Calculated properties

When monoclinic Ca4Rh2NiPdZn2 in Cm is calculated with HSEsol, the calculated Eg is 0.0 eV.
We ran revPBE0 on tetragonal GaN in P4_2/mnm and found that its calculated Eg is 3.9 eV. In the lab, GaN (wurtzite, P63mc) shows a band gap of 3.4 eV (at Γ).
When rhombohedral Ba2AgN in R3m is calculated with SOGGA11-X, the calculated Eg is 2.2 eV.
When cubic RhCuAl6 in Fm-3m is calculated with HSE03, the calculated Eg is 0.0 eV.
We ran HSE06+D3 on 1T-PtS2 in P-3m1 ((10-10) in-plane biaxial strain of +3%) and found that its calculated Eg is 1.4 eV. When unstrained PtS2 (P-3m1) is measured, the band gap is 0.95 eV (layer-type structure).
When tetragonal Ra4SrO5 in I4/m (constrained to the Ba4SrO5 lattice) is calculated with DD-r2SCANH, the calculated Eg is 4.1 eV.
We ran GW (G₀W₀@r2SCAN) on Cu2CdGeSe3S in P1 and found that its calculated Eg is 0.6 eV.
When tetragonal Ti3RuPd4 in P4/mmm is calculated with HSE06, the calculated Eg is 0.0 eV.
We ran HSE06 on trigonal CaMgZn2Al2 in P-3m1 and found that its calculated Eg is 0.0 eV.
When trigonal GaSiCN in P3m1 (constrained to the AlSiCN lattice) is calculated with HSE06, the calculated Eg is 4.4 eV.
We ran PBEsol+D3(BJ) on tetragonal ordered Sr0.5Ca0.5O in P4/nmm (2/2 SL) and found that its calculated Eg is 3.4 eV.
We ran LDA on rhombohedral InGaZnO4 in R3m (under an applied pressure of 10 GPa) and found that its calculated Eg is 1.5 eV. Experiment gives InGaZnO4 (R-3m) at ambient pressure a band gap of 3.27 eV (powder, optical gap).